First-principles data

Task: estimate the r2SCAN+SOC result for tetragonal Ir₃W₂Nb (space group P4/mmm, tetragonal).
Answer: E_f -0.4 eV/atom

Task: estimate the r2SCAN+SOC result for Hf5Sc3In (space group Fmm2).
Answer: mean density of states in a window of roughly ±0.4 eV centred on EF 1.173 states/eV per atom

Q: What does MACE-MPA-0 (machine-learned potential) give for monoclinic ZrSmBa₂O₆ (space group C2/m, monoclinic)?
A: The Hill shear modulus is 36.67 GPa, the Young's modulus E in the Hill approximation is 98.17 GPa, the νH is 0.339, the aggregate compressional wave velocity VP is 4.990 km s⁻¹, the polycrystalline shear wave velocity is 2.465 km s⁻¹ and the Debye characteristic temperature from elastic data is 321.4 K.

Q: What does DD-RSH-CAM give for cubic CaSrCs₂I₆ (space group Fm3̄m, cubic)?
A: The computed minimum direct energy gap is 5.871 eV.

Q: What does r²SCAN give for Hf3NbPd8 (space group Immm)?
A: The lowest optical phonon frequency at Γ (imaginary shown as negative) is 25.77 cm⁻¹.

Task: estimate the GGA-PBEsol result for NaLiTe (space group P4/nmm).
Answer: static εr 11

Q: What does PET-MAD-S 1.6 (machine-learned potential) give for tetragonal KFr₂SbH₂F₄ (space group I4/mmm, tetragonal) (remark: without LO-TO splitting)?
A: The highest Γ-point phonon frequency is 1211 cm⁻¹.

Task: estimate the GGA-PBEsol result for cubic GaLu₃C (space group Pm3̄m, cubic).
Answer: mean density of states in a window of roughly ±0.2 eV centred on EF 0.168 states/eV per atom

Q: What does r2SCAN+rVV10 give for Co4N (space group Pm-3m) (+3% biaxial strain in the (111) plane, other dimensions held)?
A: The mean density of states in a window of roughly ±0.2 eV centred on EF is 0.906 states/eV per atom, the spin polarisation of the electronic states near the Fermi level is -79.72 %, the largest atomic spin magnetic moment is 2.120 μ_B, the energy difference ΔE with respect to the unstrained lattice is 26.50 meV/atom and the average of the two in-plane principal stresses (tension taken as positive) is 13.18 GPa.
Experiment gives Co4N (Pm-3m) an ordered moment of 1.48 μB (film, for Co, 300 K, XMCD).

Task: estimate the DFT-LDA result for Sc3Pd2Mg3Si (space group P-62m).
Answer: computed bandgap 0.0 eV

Task: estimate the r²SCAN result for trigonal AlBP₂ (space group P3m1, trigonal) (+1% [11̄00] uniaxial strain) (remark: without LO-TO splitting).
Answer: highest Γ-point phonon frequency 700 cm⁻¹

Task: estimate the GGA-PBEsol result for NaLi5Cl3Br3 (space group P1).
Answer: polycrystalline shear wave velocity 1.534 km s⁻¹ and Debye characteristic temperature from elastic data 179.7 K

Q: What does DFT-LDA give for tetragonal Cu₂CaSiS₄ (space group I4̄2m, tetragonal)?
A: The Debye characteristic temperature from elastic data is 268.4 K.

Task: estimate the mBJ result for KNaCdO2 (space group C2/m) (on the lattice of RbNaCdO2).
Answer: computed minimum direct energy gap 3.136 eV

Task: estimate the HSE result for cubic AlCuNiTi (space group F4̄3m, cubic) (ε_biax = +1% in the (001) plane).
Answer: computed bandgap 0.0 eV

Task: estimate the HSEsol result for CrB-type ScSi (space group Cmcm, orthorhombic) (under an applied pressure of 2.5 GPa).
Answer: mean density of states in a window of roughly ±0.2 eV centred on EF 0.390 states/eV per atom and Fermi velocity averaged over the Fermi surface 5.817 10⁵ m/s